Simulation summary

Crystal & Space group & System & lab value & Method & Remark & Result \\
\hline
FeB-type TiSi & Pnma & - & - & DFT-LDA & - & DOS within ~0.4 eV of E$_F$ 0.419 states/eV per atom \\
RbGeCl$_3$(100) surface & P2$_1$/m, #11 & thickness t = 16.4 Å & bulk RbGeCl3 (P21/m): optical gap = 3.9 eV (powder, UV-visible absorption edge) & PBE+D3(BJ) & - & calculated energy band gap 3.77 eV \\
Ba2LaTaO6 & R-3 & neutral Ta interstitial, 30-atom cell & - & r2SCAN+D3(BJ) & - & net magnetic moment of the simulation cell (spin only) 1 μ_B; largest local spin magnetic moment μ$_{spin}$ 0.178 μ_B \\
ScZrCo$_2$In & Cmmm, #65 & - & - & GGA-PBEsol & - & DOS within ~0.4 eV of E$_F$ 0.999 states/eV per atom \\
SiV$_2$MoO$_{10}$ & P$\bar{4}$, #81 & two-dimensional structure, layer count 2 & - & PBE+D3(BJ) & - & energy of cleavage 0.52 J/m² \\
Mn2IrGe & F-43m & - & - & r2SCAN meta-GGA & - & DOS within ~0.4 eV of E$_F$ 0.879 states/eV per atom; spin polarisation near the Fermi level -46.99 %; largest local spin magnetic moment μ$_{spin}$ 3.317 μ_B \\
tetragonal scheelite BiVO4 & I41/a & - & BiVO4 (Pbcn): volume = 13.46 Å³/atom (diffraction) & MACE-MPA-0+D3(BJ) (machine-learned potential) & - & mean atomic volume 12.9 Å³ per atom \\
Cu(001) surface & - & thickness t = 10.7 Å & Cu (Fm-3m): mean surface energy = 1.725 J/m² (crystal-vapor) & GGA-PBE & doubtful: it includes the strain energy of another functional's geometry & γ$_{surf}$ 1.45 J/m² \\